TaMnAl intermetallic (space group Cmcm, No. 63), (201) slab by r²SCAN → surface formation energy 2.42 J m⁻²
Mn$_{3}$Co intermetallic (space group Immm, No. 71) by r²SCAN → formation energy -0.12 eV/atom
FeAlRh$_{2}$O$_{6}$ (iron aluminum rhodium oxide) (space group P$\bar{6}$m2, No. 187) by r2SCAN+U → computed band gap 0.83 eV
Ni$_{3}$Ga$_{2}$Ge (nickel gallium germanide) (space group Immm, No. 71) by r²SCAN → D$_{calc}$ 7.77 g/cc, energy above the lowest-energy combination of other phases -13 meV per atom, atomization energy per atom 4.29 eV/atom, total DOS at the Fermi energy 0.48 per eV per atom
Sr5Sn2Ge (space group I4/m) by r²SCAN → maximum magnetic moment on an individual atom 0.20 Bohr magnetons, magnetization 0.04 T, modulus of the electron spin polarization P(E$_{F}$) 75 %, magnetic energy difference ΔE = E$_{other}$ − E$_{FM}$ (lowest-energy other order) 16 meV per magnetic atom
Li$_{3}$Te$_{2}$ (lithium telluride) (space group P$\bar{1}$, No. 2), compare: mixture by BEEF-vdW against the same mixture relaxed again → BEEF-vdW energy relative to the mixture of competing phases 56 meV per atom
Cs6MgSc4TiS12 (space group P2/m), (010) surface by r²SCAN → surface formation energy 0.26 J m⁻²
CaSc3O5 (space group Cmcm), (131) surface by r²SCAN → surface formation energy 1.19 J m⁻²
Nb$_{2}$Mo$_{2}$Mn$_{8}$InAlSn$_{2}$ (space group P4/mmm, No. 123) by r2SCAN+rVV10 → maximum magnetic moment on an individual atom 3.47 Bohr magnetons, magnetization 1.01 T, modulus of the electron spin polarization P(E$_{F}$) 34 %, magnetic energy difference ΔE = E$_{other}$ − E$_{FM}$ (lowest-energy other order) 46 meV per magnetic atom
GaNbO$_{3}$ (gallium niobium oxide) (space group C2/m, No. 12) by r²SCAN → D$_{calc}$ 6.02 g/cc, energy above the lowest-energy combination of other phases 90 meV per atom, atomization energy per atom 5.85 eV/atom
Mn2SiO4 (space group Fddd) by r2SCAN+U+rVV10 → maximum magnetic moment on an individual atom 4.14 Bohr magnetons, magnetization 0.00 T, magnetic energy difference ΔE = E$_{other}$ − E$_{FM}$ (lowest-energy other order) -40.1 meV per magnetic atom; vs expt.: Mn2SiO4 (tephroite, Pnma): ordered moment = 4.33 μB (single crystal, for Mn, 20 K, M2 site, antiferromagnetic component, in applied magnetic field, polarized neutron diffraction)
SrRhAl intermetallic (space group P2$_{1}$3, No. 198) by r²SCAN → D$_{calc}$ 4.94 g/cc, energy above the lowest-energy combination of other phases 214 meV per atom, atomization energy per atom 4.17 eV/atom, total DOS at the Fermi energy 0.48 per eV per atom
Sc$_{16}$NiGa$_{6}$Al$_{9}$ intermetallic (space group Fm$\bar{3}$m, No. 225) by r²SCAN → D$_{calc}$ 3.98 g/cc, energy above the lowest-energy combination of other phases 81 meV per atom, atomization energy per atom 4.22 eV/atom, total DOS at the Fermi energy 0.38 per eV per atom
CaCu2Co2AuGe2O12 (space group Pnnn) by HSE06 → computed band gap 1.78 eV
LiNd$_{2}$RuO$_{6}$ (lithium neodymium ruthenium oxide) (space group P2$_{1}$/c, No. 14) by r²SCAN → compression modulus 122 GPa
TeO$_{3}$ (space group C2/c, No. 15), spin-unpolarized by r²SCAN → volume 13.8 Å3/atom; vs expt.: TeO3 (R-3c): volume = 11.27 Å³/atom (diffraction)
MnPt$_{2}$ intermetallic (space group I4/mmm, No. 139), (103) slab by r²SCAN → surface formation energy 1.66 J m⁻²
La$_{2}$(Te$_{2}$O$_{5}$)(SO$_{3}$)(SO$_{4}$) (space group P1, No. 1) by r2SCAN+rVV10 → volume 14.8 Å3/atom
Sr$_{3}$WCr$_{2}$MnCu$_{2}$ (space group P$\bar{3}$m1, No. 164) by r²SCAN → maximum magnetic moment on an individual atom 2.95 Bohr magnetons, magnetization 0.00 T, modulus of the electron spin polarization P(E$_{F}$) 0.00 %
SmPd3Al9 (space group R32) by PBEsol → volume 17.5 Å3/atom
MnFe$_{3}$B$_{3}$ (manganese iron boride) (space group Pnma, No. 62) by r²SCAN → magnetization M 1.22 μB/atom
SbB$_{2}$CO$_{6}$ (space group P2$_{1}$/c, No. 14) by r2SCAN+rVV10 → volume 15.7 Å3/atom
Mg$_{3}$Zn$_{2}$O$_{4}$ (magnesium zinc oxide) (space group R$\bar{3}$m, No. 166), spin-unpolarized by r²SCAN → D$_{calc}$ 4.50 g/cc, atomization energy per atom 4.33 eV/atom, total DOS at the Fermi energy 0.129 per eV per atom
CaBr$_{2}$F$_{8}$ (space group I422, No. 97) by diffusion Monte Carlo on cohesion (with LDA's fixed nodes) → E$_{coh}$ (DMC) 2.67 eV/atom